r2SCAN gives carbon in an interstitial position in titanium orthosilicate (F-43m) (remark: with the framework broken) a binding energy of one added C atom of -4.02 eV.
PBEsol predicts that a (11-20) slab of Ti$_3$Se$_4$ (P6$_3$/m) has a surface energy of 0.80 J/m2.
HSE06 gives Ca$_2$TiO$_4$ (Pbam) a volume of 12.1 Å³/atom.
r²SCAN+D4 gives a (110) slab of YAlC (Cmcm) a surface energy of 1.52 J/m2.
r²SCAN+rVV10 gives the (001) surface of AgAl3As2Te2 (P-4m2) a surface energy of 0.48 J/m2.
r²SCAN+rVV10 gives high-pressure monoclinic niobium trisulfide a volume of 18.9 Å³/atom.
r2SCAN predicts that Ba2La2MgTi3O12 (R-3m) has a formation energy of -3.46 eV/atom.
r2SCAN predicts that Nb$_3$SiC (Cmcm) has a bulk modulus of 231 GPa.
r²SCAN+rVV10 gives Ca4NF5 (Immm) a bulk modulus of 76 GPa.
G0W0 with spin-orbit coupling predicts that ordered Mg$_{0.75}$Zn$_{0.25}$O (Pm-3m) has a calculated band gap of 5.14 eV.
r²SCAN+rVV10 gives Ag$_2$CdSnSe$_3$S (Cm) a bulk modulus of 53 GPa.
r²SCAN+rVV10 gives Ca$_8$N$_5$ (F-43m) a volume of 20.2 Å³/atom.
a hybrid's calculation of manganese's light (HSE06 ΔSCF on r²SCAN+U's structure, scaled to measurement) gives ilmenite-type magnesium metagermanate an energy of Mn²⁺'s emission of 1.819 eV.
r2SCAN gives interstitial B in Ba2LaO3 (Immm) a binding energy of one added B atom of -1.75 eV, a volume that one added B atom takes up of 28.2 Å³ and a change of the cell's net moment with one B atom added of 0.00 μB.
r²SCANh gives Sr$_8$Pt$_7$ZrTe$_8$O$_{48}$ (P312) a calculated band gap of 3.72 eV.
r2SCAN gives B31 rhodium germanide a bulk modulus of 169 GPa.
PBEsol predicts that fluorine in an interstitial position in Pt$_3$Sn$_2$Sb$_4$ (Pm) has a binding energy of one added F atom of 2.22 eV, a volume that one added F atom takes up of 11.5 Å³ and a change of the cell's net moment with one F atom added of 0.00 μB.
HSE06 gives stillwellite-type PrGeBO$_5$ (P3$_1$) (remark: 4f levels left out) a calculated band gap of 6.06 eV.
r2SCAN predicts that a (0001) slab of Y$_3$Tl (P6$_3$/mmc) has a work function of 3.54 eV.
r2SCAN gives the (0001) surface of Pt2AuIn4 (R-3m) (remark: on (0001), next to In and Pt) an energy of H2's fragments side by side in r2SCAN of 0.07 eV.
DD-r²SCANH with spin-orbit coupling gives STGS (P321) a calculated band gap of 7.49 eV.
r2SCAN predicts that the (0001) surface of Cr5Si (P-3m1) has a surface energy of 2.36 J/m2.
r2SCAN predicts that Ni$_2$PdP (Cmcm) has a calculated band gap of 0.00 eV.
r2SCAN predicts that dititanium nitride (P4/nmm) has a bulk modulus of 202 GPa.